Within HSE06@PBE, MgPbO2 in P4/nmm (uniaxial [001] strain of +1.6%, laterally clamped) is found to have a calculated band gap of 2.9 eV.
Within HSE06@PBE, a sheet of TeI is found to have a calculated band gap of 1.5 eV.
Within HSE06, Cd2ZnS2Se in P3m1 is found to have a calculated band gap of 1.6 eV.
Within rev-vdW-DF2, WMoSe2Te2 in Cm (-2.4% uniaxial strain along [010]) is found to have a calculated band gap of 0.8 eV.
Mg2ZrTiO6 in I4/m was studied in HSE06, where its calculated band gap equals 4.0 eV.
Within HSE06@PBE, CdZn3O4 in P-4m2 is found to have a calculated band gap of 1.8 eV. When CdZn3O4 (alloy, P63mc) is measured, the band gap is 2.46 eV (film, near-band-edge luminescence).
Within PBE, Pt4AgZnIn2 in P4/mmm is found to have a calculated band gap of 0.0 eV.
Ge2SiN4 in Cc (-1.2% biaxial strain in the (001) plane) was studied in HSE06@PBE, where its calculated band gap equals 4.3 eV.